First-principles data

Compound, Symmetry, Case, Functional, Remark, Calculated band gap [eV], measured
CeFe2Si2, I4/mmm, -, PBE, -, 0.0, -
(110) NaCl-type thallium(I) iodide surface, -, 7.6 Å slab, PBE0@PBE, -, 3.3, bulk TlI (Cmcm): band gap = 2.8 eV
(100) ordered Mg0.5Zn0.5F2 surface, "Cmmm, no. 65", 6.5 Å slab, LDA, -, 4.6, -
1T-hafnium diselenide, "P-3m1, no. 164", "free-standing 2D crystal, number of layers: 3", HSE06@PBE, -, 1.1, "bulk HfSe2 (CdI2 type, P-3m1): band gap = 1.13 eV (indirect, optical absorption)"
(11-20) InGaNAs surface, "P3m1, no. 156", 3.8 Å slab, PBEsol, -, 1.8, -
TiVTe4, "P2/m, no. 10", "free-standing 2D crystal, thickness 1 layer", rVV10, -, 0.0, -
(100) NbSiAs surface, "P4/nmm, no. 129", 10.4 Å slab, LDA, -, 0.0, "bulk NbSiAs (PbFCl type, P4/nmm): band gap = 0 eV (a metal, no gap)"
K4AgAuAs2, "C2/m, no. 12", -, HSE06@PBE, -, 1.7, -
PbSe, -, "(110) film, about 9 Å thick, with Ge for the outermost Pb", HSE06@PBE, -, 1.1, -
(10-10) Pb6S5Se surface, "P-3m1, no. 164", 3.6 Å slab, HSE06, "doubtful: the step to a band edge, which was taken from another method's bands, may not hold here", 1.5, -
GeSb2SeTe3, -, free-standing 2D crystal, PBEsol, -, 0.2, -
(101) RbInTe2 surface, "I4/mcm, no. 140", 8.5 Å slab, HSE06@PBE, -, 2.2, -
Tl2VCS, "P-6m2, no. 187", -, HSE06, -, 0.0, -
LiH4N3C3O4, "P-1, no. 2", -, r²SCAN+D3(BJ), -, 5.1, -
Na2MgPb, "P63/mmc, no. 194", -, PBE, -, 0.0, "band gap = 0 eV (metallic, no gap)"
alpha-tin monoselenide, "Pnma, no. 62", "free-standing 2D crystal, thickness 1 layer", rev-vdW-DF2, -, 1.0, "SnSe (alpha phase, Pnma): band gap = 1.4 eV (few layers, film, 6 layers, 4.2 K, scanning tunneling spectroscopy)"